Simulation summary

formula & symmetry & case & theory & remark & result & expt. \\
\hline
Mn$_{2}$WB$_{4}$ & Immm & (010) surface, slab thickness = 7.7 Å & DFT-PBEsol & - & near-Fermi-level density of states (DOS, window half-width ≈ 0.2 eV) 0.467 states/eV per atom; electron spin polarization in an energy window around E$_{F}$ 1.84 %; maximum local spin moment 3.170 μB & - \\
zinc-blende gallium phosphide & - & - & PBE+D4 & - & V/N 20.2 A^3/atom & volume = 20.24 Å³/atom (diffraction) \\
ordered Mg$_{0.75}$Zn$_{0.25}$O & R$\bar{3}$m & V$_{\mathrm{O}}^{0}$ defect (next to 3 Mg and 3 Zn), periodic cell with 32 atoms & DFT-PBE & - & average outward breathing displacement of the defect's nearest neighbours -0.037 angstrom; maximum atomic displacement in the host lattice 0.133 angstrom & - \\
fcc palladium & - & Au$_{\mathrm{Pd}}$ defect, 1 of 27 replaced & DFT-r2SCAN & doubtful & near-Fermi-level density of states (DOS, window half-width ≈ 0.4 eV) 1.521 states/eV per atom & - \\
Ge3H & - & sheet, with Cl for the outermost H & DFT-PBEsol & - & computed electronic band gap 0.31 eV & - \\
CuAuNa$_{6}$O$_{4}$ & Cmmm & - & DFT-PBE & - & unit-cell edge length a 13.47 angstrom; unit cell dimension b 13.86 angstrom; lattice parameter c 4.628 angstrom; ρ$_{calc}$ 3.556 g/cm3; mean nearest-neighbour distance 2.118 angstrom; average distance d$_{avg}$ from Cu to the 2 nearest atoms 1.810 angstrom & - \\
ordered Hf$_{0.75}$Zr$_{0.25}$S$_{0.25}$Se$_{1.75}$ & Cm & 2D form, 2-layer slab & rev-vdW-DF2 & - & electron affinity χ 5.31 eV & - \\
Si$_{2}$GeC & P$\bar{4}$m2 & - & revPBE & - & near-Fermi-level density of states (DOS, window half-width ≈ 0.4 eV) 0.180 states/eV per atom; maximum phonon frequency at Γ (simulation cell) 595.0 cm^-1 & - \\
cerium trialuminide & - & thin film exposing the (111) face, thickness ≈ 10 Å, La substituted for the outermost Ce & DFT (LDA) & - & near-Fermi-level density of states (DOS, window half-width ≈ 0.2 eV) 0.931 states/eV per atom & - \\
Ga$_{2}$S$_{2}$Se & Imm2 & (100) surface, slab thickness = 3.7 Å & HSE06@PBE & - & electron affinity χ 3.30 eV & - \\
CoNi3 & P63/mmc & (0001) surface, 6.0 Å film & DFT (LDA) & doubtful: it includes the strain energy of another functional's geometry & surface energy σ 2.50 J m-2 & - \\
chromium silicon telluride & R$\bar{3}$ & - & PET-OMat-S (machine-learned potential) & doubtful: it includes the strain energy of another functional's geometry & formation energy from the elements -0.18 eV atom⁻¹ & - \\
Bi$_{5}$SbTe$_{3}$Se$_{6}$ & - & 2D form & DFT-PBEsol & - & ΔE$_{mix}$ vs. isostructural 2D Bi$_{5}$SbTe$_{9}$ and 2D Bi$_{5}$SbSe$_{9}$ 19.30 meV/atom & - \\
ordered ScIn$_{0.5}$Ga$_{0.5}$O$_{3}$ & P$\bar{3}$m1 & (10$\bar{1}$0) surface, slab thickness = 5.8 Å & DFT-PBEsol & - & mean nearest-neighbour distance 1.992 angstrom; height difference between the highest and lowest nuclei in the film 4.827 angstrom; shortest interatomic distance d$_{min}$ 1.904 angstrom & - \\
ScAl3N4 & P3m1 & (11-20) surface, 4.8 Å film & DFT-PBEsol & - & ionization potential 4.82 eV & - \\
AlMoB MAB phase & Cmcm & - & DFT-r2SCAN & - & unit-cell edge length a 3.206 angstrom; unit cell dimension b 13.97 angstrom; lattice parameter c 3.099 angstrom & a = 3.212, b = 13.985, c = 3.102 Å (diffraction, on the paper's own axes) \\
VAl$_{3}$O$_{6}$ & R$\bar{3}$ & - & DFT-PBEsol & doubtful & near-Fermi-level density of states (DOS, window half-width ≈ 0.4 eV) 0.188 states/eV per atom; electron spin polarization in an energy window around E$_{F}$ 85.31 % & - \\
In$_{4}$NPAs$_{2}$ & R3m & V$_{\mathrm{As}}^{0}$ defect (site 1 of 2), periodic cell with 32 atoms & DFT (LDA) & - & near-Fermi-level density of states (DOS, window half-width ≈ 0.4 eV) 0.154 states/eV per atom & - \\
lanthanum yttrium oxide & P2$_{1}$/m & (010) surface, slab thickness = 5.6 Å & vdW-DF-C09 & - & electron affinity χ 0.87 eV & - \\
CuAl$_{2}$ & - & thin film exposing the (110) face, thickness ≈ 12 Å, Pt substituted for the outermost Al & DFT-PBEsol & - & near-Fermi-level density of states (DOS, window half-width ≈ 0.2 eV) 0.318 states/eV per atom & - \\
Pb$_{3}$Ba & R$\bar{3}$m & - & DFT-PBE & - & formation energy from the elements -0.39 eV atom⁻¹ & formation enthalpy = -42 kcal/mol, or -0.455 eV/atom (298 K) \\
α-AlF3 & R-3c & neutral F vacancy, 32-atom cell & DFT-PBEsol & - & computed largest spacing between adjacent energy levels near the Fermi level 4.960 eV; computed occupied-unoccupied gap 1.244 eV & undoped AlF3 (R-3c): band gap = 11.0 eV (approximate value) \\
Zr2Si & I4/mcm & (101) surface, 6.2 Å film & AM05 & - & work function 2.81 eV & - \\
AlScY$_{2}$O$_{6}$ & P$\bar{6}$m2 & (11$\bar{2}$0) surface, slab thickness = 5.3 Å & DFT (LDA) & - & electron affinity χ 2.24 eV & - \\